* RuAl2 in Fddd, +0.75% uniaxial strain along [010]: DFT-LDA average volume per atom 13.5 Å3/atom
* YPd₃P in I4mm: r²SCAN average DOS within approximately ±0.2 eV of the Fermi level 0.572 states/eV per atom, G_VRH 44.55 GPa, modulus of elasticity (Hill average) 121.1 GPa, elastic constant C11 175.7 GPa, elastic constant C12 125.8 GPa, elastic constant C13 119.3 GPa
* delafossite YCuO2 in R-3m, +2% uniaxial strain along [11-20]: TASK calculated VBM–CBM gap 3.39 eV; vs experimental value: unstrained YCuO2 (phase not stated): optical gap = 3.5 eV
* AlTe in Fm-3m, -1.5% uniaxial strain parallel to [001]: GGA-PBEsol lowest zone-center optical phonon frequency (negative if imaginary) 140.6 cm-1
* KErPo₂ in P6₃/mmc: r²SCAN spin polarisation near the Fermi level -80.69 %, largest on-site spin moment 2.704 μ_B
* Ir4PdPt3 in I4/mmm: HSEsol average volume per atom 14.2 Å3/atom
* wurtzite GaAs, (11-20) in-plane biaxial strain of +3%, no out-of-plane cell relaxation: DFT-LDA (remark: without LO-TO splitting) highest phonon wavenumber at q = 0 (without LO–TO splitting) 254 cm-1; vs experimental value: GaAs (P63mc): highest zone-centre phonon = 267 cm⁻¹ (nanostructure, Raman scattering at room temperature)
* YGaH₆ in R-3m: HSE (remark: doubtful: it includes the strain energy of another functional's geometry) ΔHf -0.02 eV/atom